DFT results

As measured, ScRu (Pm-3m) has a volume of 16.43 Å³/atom (diffraction). We ran DFT-r2SCAN on B2 ScRu and found that its average volume per atom is 16 Å^3/atom.
When Al1 B1 P2 in R3m, No. 160 (+1.6% uniaxial strain along [0001]) is calculated with TPSS, the calculated bandgap energy is 0.4 eV.